Computed values

At the DD-r²SCANH level, a S-on-O substitution (S_{O}) (next to 3 Lu) in La2LuScO6 (P-6m2) (1 in 24) shows a calculated widest DOS gap near the Fermi level EF of 4.979 eV and a calculated gap between the highest occupied and lowest unoccupied levels of 4.979 eV.
At the r2SCAN meta-GGA level, RbCl3 (P-1) shows a calculated widest DOS gap near the Fermi level EF of 2.591 eV and a calculated gap between the highest occupied and lowest unoccupied levels of 2.591 eV.
According to PBEsol+D3, a neutral Rb self-interstitial (Rb_{i}) in rubidium calcium trichloride (RbCaCl3) (R3c) (30-atom cell) has a calculated widest DOS gap near the Fermi level EF of 5.118 eV and a calculated gap between the highest occupied and lowest unoccupied levels of 0.000 eV.
According to HSE06 hybrid DFT, a Ge-on-P substitution (Ge_{P}) in AgZrPO5 (C2/c) (1 in 4) has a calculated widest DOS gap near the Fermi level EF of 2.951 eV, a calculated gap between the highest occupied and lowest unoccupied levels of 1.443 eV, a M_tot per cell of 1 μ_B and a largest single-site spin moment (m_max) of 0.429 μ_B.
According to r²SCAN+D3(BJ)-ATM, triclinic CaGe2O5 has a calculated widest DOS gap near the Fermi level EF of 3.533 eV and a calculated gap between the highest occupied and lowest unoccupied levels of 3.533 eV.
According to HSE06+D3(BJ), a neutral S self-interstitial (S_{i}) in Hf3TiS4Se4 (P-3m1) (36-atom cell) has a calculated widest DOS gap near the Fermi level EF of 0.555 eV and a calculated gap between the highest occupied and lowest unoccupied levels of 0.555 eV.
At the DD-r²SCANH level, an Al-on-In substitution (Al_{In}) (next to 4 P) in In2Ga2P3As (Cm) (1 in 8) shows a calculated widest DOS gap near the Fermi level EF of 1.508 eV and a calculated gap between the highest occupied and lowest unoccupied levels of 1.508 eV.
According to GW (G0W0 from r²SCAN), SiGe (P-4m2) has a calculated widest DOS gap near the Fermi level EF of 0.730 eV and a calculated gap between the highest occupied and lowest unoccupied levels of 0.730 eV. As measured, Si0.5Ge0.5 (alloy, amorphous) has an optical gap of 1.45 eV (film, hydrogenated a-Si,Ge:H, about 50 at.% Ge, glow discharge, Tauc plot).
According to HSE06 hybrid DFT, a Te-on-As substitution (Te_{As}) (site 5 of 5) in In5Al3P3As5 (Pm) (1 in 10) has a calculated widest DOS gap near the Fermi level EF of 1.370 eV and a calculated gap between the highest occupied and lowest unoccupied levels of 0.000 eV.
At the PBEsol+D3(BJ) level, a Te-on-As substitution (Te_{As}) (site 1 of 2) in Al3As2Sb (P6_3mc) (1 in 16) shows a calculated widest DOS gap near the Fermi level EF of 0.423 eV and a calculated gap between the highest occupied and lowest unoccupied levels of 0.000 eV.
According to r2SCAN meta-GGA, a neutral P vacancy (next to 4 Ga) in Ga3AlP2As2 (Amm2) (32-atom cell) has a calculated widest DOS gap near the Fermi level EF of 0.627 eV and a calculated gap between the highest occupied and lowest unoccupied levels of 0.000 eV.
According to rVV10, a neutral Te-on-I antisite in BiTeO3I (P21/c) (24-atom cell) has a calculated widest DOS gap near the Fermi level EF of 1.355 eV and a calculated gap between the highest occupied and lowest unoccupied levels of 0.335 eV.
At the TASK level, NaZnP (P6_3/mmc) shows a calculated widest DOS gap near the Fermi level EF of 2.431 eV and a calculated gap between the highest occupied and lowest unoccupied levels of 2.431 eV.
At the HISS level, a Mg-on-Cd substitution (Mg_{Cd}) (site 5 of 5) in Cd5Zn2Se3Te4 (P1) (1 in 10) shows a calculated widest DOS gap near the Fermi level EF of 1.924 eV and a calculated gap between the highest occupied and lowest unoccupied levels of 1.924 eV.
At the RS-DDH level, CsNa2TaS4 (I-42m) shows a calculated widest DOS gap near the Fermi level EF of 4.498 eV and a calculated gap between the highest occupied and lowest unoccupied levels of 4.498 eV.
At the SCAN+rVV10 level, a Zn-on-Li substitution (Zn_{Li}) (site 3 of 3) in trilithium tantalate (Li3TaO4) (P2/c) (1 in 12) shows a calculated widest DOS gap near the Fermi level EF of 3.974 eV and a calculated gap between the highest occupied and lowest unoccupied levels of 0.000 eV. In the lab, undoped Li3TaO4 (alloy, Fm-3m) shows a band gap of 4.65 eV.
At the HSE06 hybrid DFT level, the neutral Ti interstitial (Ti_{i}) in cubic spinel cadmium indium oxide (28-atom cell) (remark: doubtful: a label or description may not fit the structure that was computed) shows a calculated widest DOS gap near the Fermi level EF of 1.134 eV.
According to DD-PBE0, a C-on-O substitution (C_{O}) (site 2 of 4) in CaGa4O7 (C2/c) (7.14% C) has a calculated widest DOS gap near the Fermi level EF of 4.791 eV, a calculated gap between the highest occupied and lowest unoccupied levels of 4.791 eV, a M_tot per cell of 2 μ_B and a largest single-site spin moment (m_max) of 0.838 μ_B.
At the HSE06 hybrid DFT level, a neutral Si-on-Te antisite in a sheet of Si2Te (24-atom cell) shows a calculated widest DOS gap near the Fermi level EF of 0.360 eV and a calculated gap between the highest occupied and lowest unoccupied levels of 0.360 eV.
According to DFT (PBEsol), a Cu-on-Ge substitution (Cu_{Ge}) in germanium disulphide (GeS2) (I-42d) (1 in 10) has a calculated widest DOS gap near the Fermi level EF of 1.689 eV and a calculated gap between the highest occupied and lowest unoccupied levels of 0.000 eV. Experimentally, undoped GeS2 (phase not stated) has a band gap of 3.4 eV.
According to SOGGA, cubic caesium potassium antimonide has a calculated widest DOS gap near the Fermi level EF of 1.072 eV and a calculated gap between the highest occupied and lowest unoccupied levels of 1.072 eV. In experiments on it, the band gap is 1.0 eV (cubic, p-type photocathode).
According to SOGGA11-X, a neutral Sr-on-Hf antisite (Sr_{Hf}) in Ba2SrHf2O7 (I4/mmm) (24-atom cell) has a calculated widest DOS gap near the Fermi level EF of 3.554 eV, a calculated gap between the highest occupied and lowest unoccupied levels of 0.000 eV, a M_tot per cell of 2 μ_B and a largest single-site spin moment (m_max) of 0.698 μ_B.
At the r²SCAN+D3(BJ) level, Hf substituting for Mg in wurtzite MgTe (P63mc) (1 in 18) shows a calculated widest DOS gap near the Fermi level EF of 2.418 eV and a calculated gap between the highest occupied and lowest unoccupied levels of 0.719 eV. As measured, undoped MgTe (β, wurtzite, P63mc) has a band gap of 3.49 eV (direct).
According to HSE06 hybrid DFT, Ga4SnSb2Te (I-42m) has a calculated widest DOS gap near the Fermi level EF of 0.666 eV and a calculated gap between the highest occupied and lowest unoccupied levels of 0.666 eV.
According to B1WC, a neutral Se self-interstitial (Se_{i}) in ScSb3Se3Te3 (Cm) (30-atom cell) has a calculated widest DOS gap near the Fermi level EF of 0.861 eV and a calculated gap between the highest occupied and lowest unoccupied levels of 0.861 eV.
According to vdW-DF2, Cu2ZnSnS4 (I-4) (remark: doubtful) has a calculated widest DOS gap near the Fermi level EF of 0.535 eV.
According to r2SCAN meta-GGA, a neutral N vacancy defect (v_{N}) in MnN2Cl2 (C2/m) (35-atom cell) (remark: not the ground state) has a calculated widest DOS gap near the Fermi level EF of 2.869 eV and a calculated gap between the highest occupied and lowest unoccupied levels of 2.869 eV.
At the AM05 level, S substituting for O (4-fold site) in SrAuO2 (C2/m) (1 in 12) shows a calculated widest DOS gap near the Fermi level EF of 1.351 eV and a calculated gap between the highest occupied and lowest unoccupied levels of 1.351 eV.
According to DFT-LDA, a neutral S vacancy defect (v_{S}) (site 2 of 3) in W2S3Te (P2/m) (24-atom cell) has a calculated widest DOS gap near the Fermi level EF of 0.317 eV and a calculated gap between the highest occupied and lowest unoccupied levels of 0.317 eV.
At the B1WC level, a neutral Ge vacancy (site 6 of 6) in SnGe6Si (Cm) (32-atom cell) shows a calculated widest DOS gap near the Fermi level EF of 0.551 eV and a calculated gap between the highest occupied and lowest unoccupied levels of 0.551 eV.
According to r2SCAN meta-GGA, a Cr-on-Ti substitution (Cr_{Ti}) in tetragonal perovskite lead(II) titanate (1 in 8) (remark: doubtful: the run may have ended in a false, metastable or unconverged electronic or spin state) has a calculated widest DOS gap near the Fermi level EF of 1.368 eV and a calculated gap between the highest occupied and lowest unoccupied levels of 0.000 eV.
According to GW (G0W0 from PBEsol), Hf2S3Se (P3m1) has a calculated widest DOS gap near the Fermi level EF of 1.437 eV and a calculated gap between the highest occupied and lowest unoccupied levels of 1.437 eV.